Simulation summary

Ba$_2$Mg$_3$Si$_4$ (C2/m) by r²SCAN (remark: without LO-TO splitting) → top zone-centre optical mode 396 1/cm
ZnWO4 (C2/c) by r2SCAN+rVV10 (remark: without LO-TO splitting) → top zone-centre optical mode 914 1/cm [expt.: ZnWO4 (wolframite, P2/c): highest zone-centre phonon = 906.9 cm⁻¹ (298 K, highest Raman-active mode, Ag; infrared modes not listed, Raman spectroscopy)]
ytterbium pyrogermanate pyrochlore by r²SCAN (remark: without LO-TO splitting) → top zone-centre optical mode 774 1/cm
low-temperature Ru$_2$Ge$_3$ by r²SCAN (remark: without LO-TO splitting) → top zone-centre optical mode 328 1/cm
D019 MoCo$_3$ by r²SCAN (remark: without LO-TO splitting) → top zone-centre optical mode 290 1/cm
FeMo2S4 (C2/c) by r²SCAN (remark: without LO-TO splitting) → top zone-centre optical mode 447 1/cm
ScAlV$_2$O$_6$ (P1) by r2SCAN+U (remark: without LO-TO splitting) → top zone-centre optical mode 674 1/cm
calcium diazenide (I4/mmm) by r²SCAN (remark: without LO-TO splitting) → top zone-centre optical mode 1520 1/cm
dimolybdenum carbide (P$\bar{3}$1m) by r²SCAN (remark: without LO-TO splitting) → top zone-centre optical mode 667 1/cm
SrCa$_2$MoO$_6$ (P2$_1$/c) by r²SCAN (remark: has imaginary modes; without LO-TO splitting) → top zone-centre optical mode 772 1/cm
GeIrS (P2$_1$/c) by r²SCAN (remark: without LO-TO splitting) → top zone-centre optical mode 371 1/cm
Na$_3$B$_{20}$ (Cmmm) by r²SCAN (remark: without LO-TO splitting) → top zone-centre optical mode 1262 1/cm
Ba2ZnF6 (I4/mmm) by r²SCAN (remark: without LO-TO splitting) → top zone-centre optical mode 474 1/cm
CaCrF$_6$ (R$\bar{3}$) by r2SCAN+U (remark: without LO-TO splitting) → top zone-centre optical mode 632 1/cm
tetragonal potassium azide by r²SCAN (remark: without LO-TO splitting) → top zone-centre optical mode 2109 1/cm [expt.: highest zone-centre phonon = 2002 cm⁻¹ (infrared)]
K$_5$Nb(CN)$_8$ (I$\bar{4}$) by r²SCAN (remark: has imaginary modes; without LO-TO splitting) → top zone-centre optical mode 2150 1/cm